Simulation summary

Ti₅Te₄ in I4/m, tetragonal by PBE -> volume 22 Å³ per atom; vs experiment: volume 21.65 Å³/atom (diffraction)
cubic cadmium telluride in F4̄3m, cubic by r²SCAN -> longitudinal speed of sound in a polycrystal 3.234 km/s, transverse speed of sound in a polycrystal 1.578 km/s, elastic Debye temperature 161.0 K; vs experiment: longitudinal speed of sound 3.08 km/s, transverse speed of sound 1.7 km/s (zincblende, 300 K), Debye temperature 162 K (cubic, 300 K)
ZnCdO₂ in R3m, rhombohedral, neutral oxygen interstitial, 28-site supercell, all Δμ = 0 relative to the elemental phases by PBE (remark: doubtful: it includes the strain energy of another functional's geometry) -> formation energy 1.5 eV
CaV2O6 in C2/m, neutral O vacancy (site 3 of 3), 27-atom cell by PBE -> net spin moment of the cell 2 μB
platinum ditelluride (PtTe₂) in P3̄m1, trigonal, (101̄0) facet, 7.0 Å thin film by PBE -> density of states within about 0.2 eV of the Fermi level 0.176 states/eV per atom
FeB-type TiSi in Pnma, neutral C interstitial, 32-atom cell, Ti-rich by r²SCAN -> formation energy 1.7 eV
fcc nickel, (0 0 1) facet, 3.5 Å thin film by PBEsol -> magnetic moment 0.7 μB per atom
VTiSi₄ in Pm, monoclinic by r²SCAN+D3(BJ) -> volume 13 Å³ per atom
Si₂GeC in P4̄m2, tetragonal by LDA -> density of states within about 0.4 eV of the Fermi level 0.186 states/eV per atom
Sc4In3N7 in P-1, O substituting for N (next to 3 In and 3 Sc), 1 in 14 by r²SCAN -> calculated widest gap near the Fermi level 1.881 eV, calculated gap between filled and empty levels 0.000 eV
WSeTe in P6₃mc, hexagonal, two-dimensional (2D) nanosheet, thickness of 2 layers by rVV10 (remark: doubtful) -> electron affinity 4.7 eV
VMoS₄ in Pmmn, orthorhombic by PET-MAD-S 1.6 (machine-learned potential) (remark: doubtful: it includes the strain energy of another functional's geometry) -> formation energy -1.0 eV per atom
bcc tungsten, (1 1 0) facet, 6.7 Å thin film by PBEsol -> surface energy 3.7 J/m²; vs experiment: W (Im-3m): mean surface energy 2.765 J/m²
caesium cadmium bromide (CsCdBr₃) in P6₃/mmc, hexagonal, (101̄0) facet, 20.5 Å thin film by HSE06@PBE -> ionization energy 6.6 eV
HfSn3Se3S5 in Cm by LDA (remark: doubtful: the gap is so narrow that the bands may be inverted) -> hole mass (harmonic mean over directions) 0.404 m_e
β-zirconium monosilicide in Cmcm, orthorhombic, (0 1 0) facet, 14.8 Å thin film by PBEsol -> density of states within about 0.2 eV of the Fermi level 0.713 states/eV per atom